double perovskite Cs₂F₆InNa by DFT-PBE => volume 18.6 Å³ per atom [experiment: volume 17.65 Å³/atom (diffraction)]
Ti2TaCo6Al3 (space group Pmm2) by EAM (force field) => volume 13.9 Å³ per atom
ordered CaTi₀.₅Zr₀.₅O₃ (space group No. 123), at 4.5 GPa by DFT-PBEsol => volume 12.3 Å³ per atom
ordered Cs₀.₅Rb₀.₅ (space group No. 123) by SCAN (remark: doubtful: it relaxed to a cell whose proportions differ from the given one's by over 8%) => volume 106.7 Å³ per atom
cubic strontium titanium oxide (space group No. 221), -2.4% strain applied along the [110] axis by DFT-PBE => volume 12.0 Å³ per atom [experiment: unstrained SrTiO3 (Pm-3m): volume 11.91 Å³/atom (diffraction)]
BiF₄In (space group No. 65) by RPBE => volume 22.5 Å³ per atom
K2O (space group Fm-3m) by DFT (LDA) => volume 19.9 Å³ per atom [experiment: volume 22.22 Å³/atom (diffraction)]
CoFePt (space group No. 12), +1% (100) biaxial strain by DFT-PBEsol => volume 12.7 Å³ per atom
orthorhombic barium titanium oxide, +2.4% (100) biaxial strain by SevenNet-l3i5 (machine-learned potential) => volume 14.0 Å³ per atom [experiment: unstrained BaTiO3 (Amm2): volume 12.87 Å³/atom (diffraction)]
ordered In₀.₅Ga₀.₅P (space group No. 156) by DFT-PBE => volume 23.6 Å³ per atom
Mn5CdO8 (space group F222) by PBE+U => volume 12.2 Å³ per atom
As₂Ni₂Sr (space group No. 129) by SevenNet-l3i5 (machine-learned potential) => volume 17.6 Å³ per atom
N₃Nb₂Ti (space group No. 164) by DFT-PBEsol => volume 10.1 Å³ per atom
ordered Ba₀.₅Sr₀.₅TiO₃ (space group No. 123) by SevenNet-0+D3(BJ) (machine-learned potential) => volume 12.4 Å³ per atom
HfGeZr2S8 (space group P-42m) by DFT-PBE => volume 20.0 Å³ per atom
Al₃BGa₂Sb₆ (space group No. 156) by PET-OMAD-S (machine-learned potential) => volume 27.0 Å³ per atom
sodium metaphosphate (space group No. 167), +1.5% (0001) biaxial strain by SevenNet-0 (machine-learned potential) => volume 14.9 Å³ per atom [experiment: unstrained NaPO3 (P21/c): volume 13.12 Å³/atom (diffraction)]
ordered In₀.₂₅Ga₀.₇₅As₀.₅Sb₀.₅ (space group No. 6), -2% (001) biaxial strain by DFT-PBEsol => volume 26.2 Å³ per atom
YPaO4 (space group I41/amd), +1.5% biaxial strain in the (001) plane by DFT-r2SCAN => volume 13.1 Å³ per atom
Ba2PbSnO6 (space group I4/m), at 6 GPa by DFT-PBE => volume 14.7 Å³ per atom
LiMgPtSn (space group No. 216) by DFT (LDA) => volume 16.0 Å³ per atom [experiment: volume 16.36 Å³/atom (diffraction)]
GeSi3C6 (space group R3m) by rev-vdW-DF2 => volume 10.2 Å³ per atom
AsAu₂Cl (space group No. 160) by PBEsol+D4 => volume 21.9 Å³ per atom
MoCrO3S3 (space group Pm), at 1.5 GPa by PBE+D3(BJ) => volume 18.5 Å³ per atom